## Al$_{4}$C$_{2}$Si, (11-20) surface slab, thickness ≈ 7 Å, indices referred to the ordered cell, Ge substituted for the outermost Si
PBE results
electron affinity: 3.9 eV

## Mg$_{3}$F$_{2}$Br$_{4}$ in I4/mmm, No. 139, (100)-oriented surface, film 11.6 angstroms in thickness
WC results
electron affinity: 3.5 eV

## TiSiN$_{2}$O in Cc, No. 9
r2SCAN0 results
calculated band gap: 4.8 eV

## Hg$_{2}$AsI in R3m, No. 160, (11-20)-oriented surface, film 4.5 angstroms in thickness
PBEsol results
surface energy: 0.1 J/m2

## Hf$_{2}$NbZr$_{3}$Zn$_{6}$ in Cmm2, No. 35
SevenNet-0 (machine-learned potential) results
bulk modulus: 72 GPa

## Ga$_{2}$AlAs$_{3}$ in Cm, No. 8, neutral As vacancy (next to 1 Al and 3 Ga), relative to the pure elements, supercell of 30 atoms
LDA results
remark: doubtful: it includes the strain energy of another functional's geometry
defect formation energy: 3.7 eV

## WSSe in P3m1, No. 156, free-standing 2D crystal, 4L
r2SCAN+D3(BJ) results
remark: doubtful: the gap is so narrow that the bands may be crossed or inverted
calculated band gap: 0.1 eV
lab value: WSSe (P3m1): optical gap 1.9 eV (film, 1 layer, 0 K, photoluminescence)

## Mo$_{3}$S$_{5}$Se in Cm, No. 8, free-standing 2D crystal, 1-layer-thick film
PBE+D3(BJ) results
remark: doubtful
ionization energy: 5.9 eV

## Ge$_{3}$Si$_{2}$C$_{3}$ in P3m1, No. 156
PBE+D3(BJ) results
density of states within about 0.4 eV of the Fermi level: 0.109 states/eV per atom

## In2Ga2GeO8 in P1
HSE06@PBE results
calculated widest gap near the Fermi level: 3.093 eV
calculated gap between filled and empty levels: 3.093 eV

## GaP, (110)-oriented surface, film 5.8 angstroms in thickness
rSCAN results
remark: doubtful: it includes the strain energy of another functional's geometry
surface energy: 1.0 J/m2
lab value: surface energy 1.9 J/m² (zinc-blende, (110) face)

## Ta$_{2}$GeTe in Imm2, No. 44, (010)-oriented surface, film 5.4 angstroms in thickness
PBE results
remark: doubtful: it includes the strain energy of another functional's geometry
surface energy: 1.7 J/m2

## Si7Ge in Cm, neutral Si vacancy (site 5 of 7), 32-atom cell
r2SCAN results
remark: doubtful: the cell, or its vacuum, may be too small for this result
calculated widest gap near the Fermi level: 0.275 eV
calculated gap between filled and empty levels: 0.275 eV

## Zr4Se5S3 in P1
HSE06 results
calculated band gap: 1.2 eV

## quartz (SiO$_{2}$) in P3$_{1}$21, No. 152, (0001)-oriented surface, film 7.3 angstroms in thickness
LDA results
electron affinity: 5.2 eV
lab value: SiO2 (phase not stated): electron affinity 0.9 eV

## AgIn in P3m1, No. 156, (11-20)-oriented surface, film 6.2 angstroms in thickness
LDA results
work function: 4.5 eV

## Ba3SnS5 in I4/mcm, neutral Ba vacancy (8-fold site), 36-atom cell
PBEsol results
mean outward shift of the defect site's first shell of neighbours: 0.110 Å
largest shift of a host atom: 0.251 Å

## V₂RuCoGe₂ in Pmn2₁, #31, (1 0 0)-oriented surface, thickness t = 3.8 Å
LDA results
density of states within about 0.2 eV of the Fermi level: 0.946 states/eV per atom

## RuPd in P4/mmm, No. 123
PBE results
density of states within about 0.4 eV of the Fermi level: 1.489 states/eV per atom
shear modulus (Hill average): 111.9 GPa
Young's modulus (Hill average): 290.0 GPa
Drude plasma energy (mean over directions): 7.667 eV
Drude plasma energy (in the basal plane): 7.585 eV
Drude plasma energy (along c): 7.828 eV

## defect chalcopyrite HgGa$_{2}$S$_{4}$, Zn atom occupying a Hg lattice site, 1/5 substitution
r2SCAN results
calculated widest gap near the Fermi level: 2.188 eV
calculated gap between filled and empty levels: 2.188 eV
lab value: undoped HgGa2S4 (I-4): band gap 2.84 eV

## ZnH2O2, neutral O vacancy in a sheet, 35-atom cell
PBE results
remark: doubtful
electron affinity: 1.3 eV

## WMo3 in P4/mmm, neutral H interstitial, 32-atom cell
PBEsol results
density of states within about 0.4 eV of the Fermi level: 0.607 states/eV per atom

## YNiPt$_{4}$ in Cmmm, No. 65
vdW-DF-cx results
density of states within about 0.4 eV of the Fermi level: 0.801 states/eV per atom

## RbNiFeAs2 in I-4m2
PBE results
lattice constant a: 3.817 Å
lattice constant c: 14.48 Å
density: 5.507 g/cm³
mean distance to the nearest neighbour: 2.574 Å
shortest distance between two atoms: 2.335 Å